Crystal	Space group	Case	Method	Remark	Calculated band gap [eV]	observed
hexagonal Ag2Sr2PSb	P-6m2	external pressure of 1 GPa	HSE12	doubtful	0.5	-
monoclinic C7H5IO2	P21	-	DD-r2SCANH	-	4.3	-
Mo4GeC2As	P-6m2	-	DFT-HSE06	-	0.0	-
orthorhombic Ca3GeO	Imma	uniaxial strain ε = +0.75% along [010]	DFT-HSE06	-	0.6	unstrained Ca3GeO (Imma): band gap = 0.8 eV (powder, diffuse reflectance)
AuGaOS	P21/c	-	DFT-HSE06	-	2.8	-
In3AlP3As	Pmm2	on the lattice of Ga3AlP3As	DFT-HSE06	-	1.8	-
trigonal Hg2Cu2Mg3P4	P-3m1	-	DFT-HSE06	-	0.0	-
trigonal GaTlSTe	P3m1	+3% biaxial strain parallel to (0001)	rev-vdW-DF2	-	0.0	-